(As0.6335Sb0.3665)2Te3 in R-3m, statistically disordered mixed crystal by r²SCAN+rVV10 → average volume per atom 30.2 A^3/atom
low-pressure Mg3BN3 by r2SCAN → average volume per atom 12.4 A^3/atom; vs lab value: volume 12.46 Å³/atom (diffraction)
Ba2YMoO6 in P-1 by r²SCAN+U → average volume per atom 14.9 A^3/atom
Gd0.625Y0.375AlO3 in Pnma, statistically disordered mixed crystal by r2SCAN → average volume per atom 10.3 A^3/atom